DFT results

With DFT (r2SCAN), we obtain for monoclinic Cd2Sn2As2BiSb in C2, no. 5 (under 2 GPa pressure) a first-shell Sn bond distance (max.) of 2.851 Å and a relative volume change of -4.108 %.

Calculations on tetragonal CeSnO4 in P4/mmm, no. 123 (-1.5% (001) biaxial strain) with hybrid DFT (HSE06) yield a calculated direct gap Eg,dir of 2.711 eV, a strain energy per atom of 8.615 meV/atom and an average in-plane stress (tensile positive) of -7.821 GPa.

Calculations on orthorhombic InGa3PAs3 in Amm2, no. 38 with DFT (PBEsol) (remark: without LO-TO splitting) yield an ω_max(Γ) of 312 1/cm.

Calculations on Hf4RhZn in P4/mmm (+2% biaxial strain in the (001) plane) with hybrid DFT (HSE06) yield a calculated band gap of 0.0 eV.

With AM05, we obtain for tetragonal Cu2ZnPbSe4 in I-42m, no. 121 a DOS within ~0.2 eV of EF of 0.307 states/eV per atom.

Calculations on rhombohedral Hf2SnSe6 in R-3, no. 148 with MS-B86bl (remark: doubtful: it includes the strain energy of another functional's geometry) yield a formation enthalpy of -0.9 eV per atom.

Calculations on MgCu4Tl in F-43m with SG4 yield a calculated band gap of 0.0 eV.

With rev-vdW-DF2, we obtain for BaSrCl4 in R-3m a formation enthalpy of -2.8 eV per atom.

With DFT-LDA, we obtain for trigonal WNb2S2Se4 in P3m1, no. 156 a cell volume per atom of 19 Å^3/atom.

As measured, KSO4 (P-1) has a volume of 14.60 Å³/atom (diffraction). Calculations on triclinic KSO4 in P-1, no. 2 with MACE-MPA-0 (machine-learned potential) (remark: doubtful: it relaxed to a cell whose proportions differ from the given one's by over 8%) yield a cell volume per atom of 17 Å^3/atom.

Calculations on trigonal Mg3Mn3Se4Te2 in P3m1, no. 156 (+1% (0001) biaxial strain) with hybrid DFT (HSE06) (remark: not the ground state) yield a largest atomic spin magnetic moment of 4.621 μ_B, a strain energy per atom of 1.394 meV/atom and an average in-plane stress (tensile positive) of 0.774 GPa.

With SG4, we obtain for I-Cu2WS4 (remark: doubtful: it includes the strain energy of another functional's geometry) a formation enthalpy of -0.4 eV per atom.

With rVV10, we obtain for orthorhombic Ga2Se3 in Pnma, no. 62 (same cell size and shape as Sb2Se3) a minimum optical phonon frequency ω_min at the Γ point (imaginary modes negative) of -50.34 1/cm.

Calculations on monoclinic In5GaAs2P4 in C2, no. 5 with HISS yield a calculated direct gap Eg,dir of 1.651 eV and a hole eff. mass (directional harmonic avg.) of 0.181 m₀.

With DFT (PBEsol), we obtain for orthorhombic In3AlAs3Sb in Pmm2, no. 25 a cell volume per atom of 28 Å^3/atom.

With hybrid DFT (HSE06), we obtain for orthorhombic Li3Zr3Pd2PtGa3 in Imm2, no. 44 (remark: doubtful: it includes the strain energy of another functional's geometry) an alloy formation enthalpy from the F-43m parent compounds LiZrPtGa and LiZrPdGa of 0.572 meV/atom.

With PET-OMAD-S (machine-learned potential), we obtain for cubic CsInH4 in F-43m, no. 216 a cell volume per atom of 21 Å^3/atom.

Calculations on hexagonal ZrVB4 in P6/mmm, no. 191 (same cell size and shape as TaVB4) with DFT (r2SCAN) yield a (ρλ)_c of 11.31 10⁻¹⁶ Ω m².

With rev-vdW-DF2, we obtain for orthorhombic Cu2CdGeS2Se2 in Fmm2, no. 42 a formation enthalpy of -0.4 eV per atom.

With optPBE-vdW, we obtain for tetragonal Pt4Zn3Al in I4/mmm, no. 139 a DOS within ~0.2 eV of EF of 0.223 states/eV per atom.

With EAM (force field), we obtain for rhombohedral Zr2PdAl3 in R-3m, no. 166 (remark: doubtful: it relaxed to a cell whose proportions differ from the given one's by over 8%) a minimum optical phonon frequency ω_min at the Γ point (imaginary modes negative) of 84.92 1/cm.

Calculations on cubic Ge5SiN8 in F-43m, no. 216 (+1.5% (111) biaxial strain) with DFT (PBEsol) yield a cell volume per atom of 10 Å^3/atom.

With HISS+SOC, we obtain for TaWMo2C4 in P2/m a DOS within ~0.2 eV of EF of 0.398 states/eV per atom.

Calculations on trigonal ZrTiVS6 in P3m1, no. 156 with HSE06+D3(BJ) yield a formation enthalpy of -1.5 eV per atom.